DFT results

DFT-r2SCAN gives trigonal ZnHfN in P3m1, No. 156 an E$_{form}$ of -0.96 eV per atom.
DFT-r2SCAN predicts that CsCl-type LuPd in Pm$\bar{3}$m, No. 221 has an E$_{form}$ of -0.94 eV per atom.
r2SCAN+rVV10 predicts that orthorhombic Mn$_3$In$_2$Ga$_2$Al$_2$Te$_{12}$ in Pmm2, No. 25 has an E$_{form}$ of -0.45 eV per atom.
r2SCAN+U+rVV10 predicts that orthorhombic BiNi$_2$AlO$_6$ in Pnma, No. 62 has an E$_{form}$ of -1.64 eV per atom.
DFT-r2SCAN gives orthorhombic V$_2$Cr$_4$Ga$_3$N$_3$ in Cmcm, No. 63 an E$_{form}$ of -0.61 eV per atom.
DFT-r2SCAN gives orthorhombic WFeB in Pnma, No. 62 an E$_{form}$ of -0.30 eV per atom.
DFT-HSE06 gives monoclinic NaTcO(AsO$_4$) in C2/c, No. 15 an E$_{form}$ of -1.57 eV per atom.
r2SCAN+rVV10 gives orthorhombic CoCu$_2$GeAs$_3$ in Imm2, No. 44 an E$_{form}$ of 0.09 eV per atom.
DFT-r2SCAN gives rutile NiO$_2$ an E$_{form}$ of -0.76 eV per atom.
r2SCAN+rVV10 gives Cu3SnO5 in P1 an E$_{form}$ of -1.02 eV per atom.
DFT-r2SCAN predicts that wurtzite-derived ZnSiN$_2$ has an E$_{form}$ of -0.97 eV per atom.
r2SCAN+rVV10 predicts that orthorhombic Nb$_4$P$_3$N in Pmm2, No. 25 has an E$_{form}$ of -1.02 eV per atom.
DFT-r2SCAN gives tetragonal Co$_8$Ni$_6$Pd$_3$Cu$_{11}$ in P4/mmm, No. 123 an E$_{form}$ of -0.02 eV per atom.
r2SCAN+U predicts that trigonal NiGeWO$_6$ in P3c1, No. 158 has an E$_{form}$ of -1.70 eV per atom.
r2SCAN+U predicts that orthorhombic MgNi$_3$Mn$_2$O$_8$ in Imm2, No. 44 has an E$_{form}$ of -1.76 eV per atom.
r2SCAN+U predicts that SrMgHf2O6 in P42/nmc (no spin) has an E$_{form}$ of -3.59 eV per atom.
r2SCAN+rVV10 predicts that triclinic CuIn$_3$Te$_5$ in P1, No. 1 has an E$_{form}$ of -0.38 eV per atom.
DFT-r2SCAN predicts that tetragonal SmScFe$_2$Si$_2$ in P4/nmm, No. 129 has an E$_{form}$ of -0.54 eV per atom.
r2SCAN+rVV10 predicts that triclinic Mg$_3$O$_2$(TeO$_3$) in P$\bar{1}$, No. 2 has an E$_{form}$ of -2.33 eV per atom.
r2SCAN+rVV10 gives orthorhombic FeIrGa in Imm2, No. 44 an E$_{form}$ of -0.22 eV per atom.
r2SCAN+U gives tetragonal CoF$_3$ in I4$_1$/a, No. 88 an E$_{form}$ of -2.10 eV per atom. Experimentally, CoF3 (R-3c) has a formation enthalpy of -790 kJ/mol (298 K).
DFT-r2SCAN gives tetragonal Ba$_2$OsC$_2$ in I4/mmm, No. 139 an E$_{form}$ of 0.56 eV per atom.
DFT-r2SCAN predicts that orthorhombic Ga$_2$O$_3$ in Immm, No. 71 has an E$_{form}$ of -1.97 eV per atom. In experiments on Ga2O3 (C2/m), the formation enthalpy is -1089 kJ/mol, or -2.258 eV/atom (298 K, Kubaschewski thermochemical tables).
r2SCAN+rVV10 predicts that tetragonal CuInGe$_2$P$_4$ in P$\bar{4}$2$_1$m, No. 113 has an E$_{form}$ of -0.15 eV per atom.